compound & space group & theory & remark & highest optical phonon frequency at Γ [cm-1] & experiment \\
\hline
monoclinic CaNiS$_2$O$_8$ & #12 & r²SCAN+U & has imaginary modes; without LO-TO splitting & 1256 & - \\
trigonal Ru$_2$SrBa$_3$O$_9$ & #164 & r²SCAN & without LO-TO splitting & 787 & - \\
cubic Mo$_3$W & #225 & r²SCAN & without LO-TO splitting & 231 & - \\
LiDyO2 & Pnma & r²SCAN & without LO-TO splitting & 682 & - \\
orthorhombic FeK$_2$C$_4$O$_4$ & #70 & r²SCAN & without LO-TO splitting & 1927 & - \\
monoclinic Zn(IO$_3$)$_2$ (zinc iodate) & #4 & r²SCAN & without LO-TO splitting & 818 & - \\
LiCoAsO4 & Pnma & r²SCAN+U & without LO-TO splitting & 883 & - \\
orthorhombic AgB$_3$O$_5$ & #33 & r²SCAN & without LO-TO splitting & 1488 & - \\
AlH3 & Cmcm & r²SCAN & without LO-TO splitting & 2061 & - \\
Ag2NiRhF8 & P2/m & r²SCAN+U & without LO-TO splitting & 504 & - \\
monoclinic potassium chlorate(V) & #11 & r²SCAN & without LO-TO splitting & 988 & highest zone-centre phonon = 982 cm⁻¹ (Raman) \\
orthorhombic Na$_2$(NH$_3$)$_3$BC$_3$N$_3$ & #36 & r²SCAN+rVV10 & has imaginary modes; without LO-TO splitting & 3554 & - \\
AlTiVO6 & P42nm & r²SCAN & has imaginary modes; without LO-TO splitting & 839 & - \\
monoclinic CH$_3$Cl$_3$Te & #14 & r²SCAN+rVV10 & without LO-TO splitting & 3182 & - \\
triclinic Ga$_2$ZnTeSe$_3$ & #1 & r²SCAN+rVV10 & without LO-TO splitting & 248 & - \\
tetragonal Be$_2$TeSe & #122 & r²SCAN & without LO-TO splitting & 569 & - \\
triclinic RbPtS$_2$O$_8$ & #2 & r²SCAN & without LO-TO splitting & 1298 & - \\
monoclinic Ba$_2$PdAs$_2$O$_8$ & #12 & r²SCAN & without LO-TO splitting & 891 & - \\
hexagonal InCuY & #189 & r²SCAN & without LO-TO splitting & 176 & - \\
tetragonal SnBa$_3$S$_5$ & #140 & r²SCAN+rVV10 & has imaginary modes; without LO-TO splitting & 399 & - \\
YIr3B2 & P6/mmm & r²SCAN & without LO-TO splitting & 637 & - \\
CrB-type ZrAl & Cmcm & r²SCAN & without LO-TO splitting & 394 & - \\
monoclinic Nb$_2$CrS$_6$ & #12 & r²SCAN+rVV10 & without LO-TO splitting & 403 & - \\
triclinic VNdO$_3$ & #2 & r²SCAN+U & without LO-TO splitting & 682 & - \\